CuGaBr₄ in P4̄2c, no. 112
functional: rev-vdW-DF2
atomic volume: 29 Å3/atom

Ga₉Pb₂Bi₉ in R3m, no. 160
functional: r2SCAN meta-GGA
atomic volume: 33 Å3/atom

Eu₂ON in P4/mmm, no. 123
functional: HSE06 hybrid DFT
atomic volume: 16 Å3/atom

K4Mn2SiAs4 in I-42m
functional: r2SCAN+rVV10
atomic volume: 27 Å3/atom

RbK₃Cl₄ in I4/m, no. 87
functional: r2SCAN+rVV10
atomic volume: 33 Å3/atom

Ba2CeO4 in P21/c
functional: r2SCAN meta-GGA
atomic volume: 19 Å3/atom

barium hexafluorohafnate in P2₁2₁2, no. 18
functional: r2SCAN+rVV10
atomic volume: 13 Å3/atom

Ba₂NbMoO₆ in Fm3̄m, no. 225
functional: r2SCAN meta-GGA
atomic volume: 14 Å3/atom

ε-iron monosilicide
functional: r2SCAN meta-GGA
atomic volume: 11 Å3/atom

Sc3Ni2GaAl3 in P-6
functional: r2SCAN meta-GGA
atomic volume: 16 Å3/atom

LiBaInP₂ in P2/m, no. 10
functional: DFT (PBE)
atomic volume: 25 Å3/atom

FeCo₃P₂ in P4mm, no. 99
functional: r2SCAN meta-GGA
atomic volume: 11 Å3/atom

silver tetrathioarsenate in I4̄2m, no. 121
functional: r2SCAN+rVV10
atomic volume: 22 Å3/atom
expt.: Ag3AsS4 (Pmn21): volume = 22.33 Å³/atom (diffraction)

Mg₃Ni₂In₁₂ in I4/mmm, no. 139
functional: r2SCAN meta-GGA
atomic volume: 23 Å3/atom

CuMg₂O₂Cl₂ in I4/mmm, no. 139
functional: r2SCAN+rVV10
atomic volume: 15 Å3/atom

hafnium(IV) selenite in P3̄, no. 147
functional: DFT (PBE)
atomic volume: 19 Å3/atom